{"formula": "In3BN4", "sg": "P-43m", "xc": "MACE-MPA-0 (machine-learned potential)", "aggregate compressional wave velocity VP [km/s]": 6.056, "vt (polycrystal) [km/s]": 3.079, "Debye temperature (elastic) [K]": 441.6}
{"formula": "Lu4Pt4AlGa", "sg": "C2/m", "xc": "DFT (PBEsol)", "aggregate compressional wave velocity VP [km/s]": 3.801, "vt (polycrystal) [km/s]": 1.867, "Debye temperature (elastic) [K]": 232.5}
{"formula": "MoGeSi", "sg": "Fdd2", "xc": "DFT (PBEsol)", "aggregate compressional wave velocity VP [km/s]": 6.503, "vt (polycrystal) [km/s]": 3.596, "Debye temperature (elastic) [K]": 494.4}
{"formula": "Sr6In2GaSi3", "sg": "C2", "xc": "DFT (PBEsol)", "aggregate compressional wave velocity VP [km/s]": 4.216, "vt (polycrystal) [km/s]": 2.543, "Debye temperature (elastic) [K]": 269.1}
{"formula": "SnPbCd2SeTe3", "sg": "Pm", "xc": "DFT (PBEsol)", "aggregate compressional wave velocity VP [km/s]": 2.850, "vt (polycrystal) [km/s]": 1.384, "Debye temperature (elastic) [K]": 144.4}
{"formula": "ZrTi5Zn2In4", "sg": "I4mm", "xc": "DFT (PBEsol)", "aggregate compressional wave velocity VP [km/s]": 5.111, "vt (polycrystal) [km/s]": 2.819, "Debye temperature (elastic) [K]": 358.7}
{"formula": "Y3InS", "sg": "Pm-3m", "xc": "PET-MAD-S 1.6 (machine-learned potential)", "aggregate compressional wave velocity VP [km/s]": 4.942, "vt (polycrystal) [km/s]": 2.711, "Debye temperature (elastic) [K]": 298.0}
{"formula": "HfScNi4Si4", "sg": "Cmmm", "xc": "DFT (PBEsol)", "aggregate compressional wave velocity VP [km/s]": 6.217, "vt (polycrystal) [km/s]": 3.255, "Debye temperature (elastic) [K]": 456.6}
{"formula": "CdEr3N", "sg": "Pm-3m", "xc": "MACE-MPA-0 (machine-learned potential)", "aggregate compressional wave velocity VP [km/s]": 4.133, "vt (polycrystal) [km/s]": 2.414, "Debye temperature (elastic) [K]": 285.3}
{"formula": "Pd", "sg": "Fm-3m", "xc": "PET-OMAD-S (machine-learned potential)", "aggregate compressional wave velocity VP [km/s]": 4.526, "vt (polycrystal) [km/s]": 1.631, "Debye temperature (elastic) [K]": 226.0, "experimental value": "longitudinal speed of sound 4.68 km/s (polycrystal), transverse speed of sound 2.005 km/s (cubic, 0 K), Debye temperature 274 K (low-temperature value)"}
{"formula": "TaHfSi", "sg": "Fmmm", "xc": "DFT (PBEsol)", "aggregate compressional wave velocity VP [km/s]": 5.230, "vt (polycrystal) [km/s]": 3.104, "Debye temperature (elastic) [K]": 399.6}
{"formula": "TiRu3Al2", "sg": "Cmmm", "xc": "DFT (PBEsol)", "aggregate compressional wave velocity VP [km/s]": 6.654, "vt (polycrystal) [km/s]": 3.593, "Debye temperature (elastic) [K]": 501.5}
{"formula": "LaYSc2Au4Ga4", "sg": "C2/m", "xc": "DFT (PBEsol)", "aggregate compressional wave velocity VP [km/s]": 4.189, "vt (polycrystal) [km/s]": 2.295, "Debye temperature (elastic) [K]": 281.6}
{"formula": "Ba2MgCd3Ge4", "sg": "C222", "xc": "DFT (PBEsol)", "aggregate compressional wave velocity VP [km/s]": 3.724, "vt (polycrystal) [km/s]": 2.060, "Debye temperature (elastic) [K]": 236.4}
{"formula": "ZrTi3Ag2Cu2", "sg": "I4mm", "xc": "DFT (PBEsol)", "aggregate compressional wave velocity VP [km/s]": 5.260, "vt (polycrystal) [km/s]": 2.729, "Debye temperature (elastic) [K]": 361.6}
{"formula": "La3CoSn", "sg": "Pm-3m", "xc": "SevenNet-l3i5 (machine-learned potential)", "aggregate compressional wave velocity VP [km/s]": 3.151, "vt (polycrystal) [km/s]": 1.361, "Debye temperature (elastic) [K]": 145.7}
{"formula": "AgHgSc2Au4Si4", "sg": "Imm2", "xc": "DFT (PBEsol)", "aggregate compressional wave velocity VP [km/s]": 3.953, "vt (polycrystal) [km/s]": 1.862, "Debye temperature (elastic) [K]": 240.7}
{"formula": "ordered W0.5Mo1.5Nb", "sg": "Cmmm", "xc": "DFT (PBEsol)", "aggregate compressional wave velocity VP [km/s]": 5.885, "vt (polycrystal) [km/s]": 3.054, "Debye temperature (elastic) [K]": 403.6}
{"formula": "ZrVRu2", "sg": "Fm-3m", "xc": "MACE-MPA-0 (machine-learned potential)", "aggregate compressional wave velocity VP [km/s]": 5.016, "vt (polycrystal) [km/s]": 2.183, "Debye temperature (elastic) [K]": 293.2}
{"formula": "InGa2Al2As5", "sg": "Imm2", "xc": "DFT (PBEsol)", "aggregate compressional wave velocity VP [km/s]": 4.957, "vt (polycrystal) [km/s]": 2.801, "Debye temperature (elastic) [K]": 322.6}
{"formula": "TaRuCu4", "sg": "F-43m", "xc": "MACE-MPA-0 (machine-learned potential)", "aggregate compressional wave velocity VP [km/s]": 5.139, "vt (polycrystal) [km/s]": 2.589, "Debye temperature (elastic) [K]": 370.5}
{"formula": "CsNaMg2AsP", "sg": "Imm2", "xc": "DFT (PBEsol)", "aggregate compressional wave velocity VP [km/s]": 3.509, "vt (polycrystal) [km/s]": 1.981, "Debye temperature (elastic) [K]": 217.7}
{"formula": "ordered Hf0.75Ti0.25C", "sg": "Pm-3m", "xc": "PET-OMAD-S (machine-learned potential)", "aggregate compressional wave velocity VP [km/s]": 6.318, "vt (polycrystal) [km/s]": 3.765, "Debye temperature (elastic) [K]": 545.9}
{"formula": "CsRb2Mg3H9", "sg": "R3m", "xc": "DFT (PBEsol)", "aggregate compressional wave velocity VP [km/s]": 4.300, "vt (polycrystal) [km/s]": 2.649, "Debye temperature (elastic) [K]": 351.1}